Simulation summary

With SevenNet-l3i5 (machine-learned potential), we obtain for MnAl2TiO6 (R3) (+0.5% biaxial strain in the (0001) plane) (remark: not the ground state) a V/N of 9.9 Å³ per atom.
Calculations on K3Ag3SbAs (R3m) (at 4.5 GPa) with HSE06 yield a calculated minimum direct band gap of 1.550 eV and an optical transition energy (median) of 3.670 eV.
With MACE-MPA-0 (machine-learned potential), we obtain for SrBi2O6 (P-31m) (at 7.5 GPa) a V/N of 15.2 Å³ per atom. In experiments on SrBi2O6 (P-31m) at ambient pressure, the volume is 15.77 Å³/atom (diffraction).
With PBEsol, we obtain for Ni<sub>8</sub>AuPdSn<sub>2</sub> (P3m1) a D<sub>calc</sub> of 10.95 g/cm3, a mean distance to the closest neighbouring atom of 2.511 Å, an a of 4.161 Å, a lattice parameter c of 10.21 Å and a ⟨d<sub>NN</sub>⟩ (Pd site, 8-fold coordination) of 2.590 Å.
Calculations on CoPt<sub>7</sub> (Fm-3m) (non-spin-polarized) with r²SCAN (remark: doubtful) yield an energy difference ΔE relative to the calculation started from ferromagnetic (FM) order of 1357 meV per Co atom.
Calculations on 1T-SiTe<sub>2</sub> (P-3m1) (+3% uniaxial deformation along [11-20], cell otherwise fixed) with HSE06+D3(BJ) yield a calculated band-gap energy of 0.00 eV.
Calculations on K<sub>2</sub>CaPbI<sub>6</sub> (Fm-3m) with PBEsol yield a V/N of 46.7 Å³ per atom.
With PBEsol, we obtain for WCoGe (Pnma) a DOS near E<sub>F</sub> (about ±0.4 eV) of 0.726 states/eV per atom.
With r2SCAN+rVV10, we obtain for SrVI<sub>4</sub> (P2/m) a net spin moment of 0.50 μ_B/atom.
Calculations on Pb<sub>2</sub>NbTaO<sub>6</sub> (P4/mmm) with r2SCAN-L yield a DOS near E<sub>F</sub> (about ±0.2 eV) of 0.432 states/eV per atom.
With r2SCAN+SOC, we obtain for Sc<sub>5</sub>GeSeS<sub>4</sub> (C2/m) (under biaxial strain of +3.6% in the (010) plane, other dimensions fixed) a DOS near E<sub>F</sub> (about ±0.4 eV) of 0.252 states/eV per atom.
With PBEsol, we obtain for CaReF6 (R-3) an absorption edge at α = 10 μm⁻¹ of 5.685 eV, an optical reflectivity at a wavelength of 589 nm of 4.208 %, a 589 nm refractive index of 1.516, an absorption index k at 589 nm of 0.000 and an absorption index k at 193 nm of 0.931.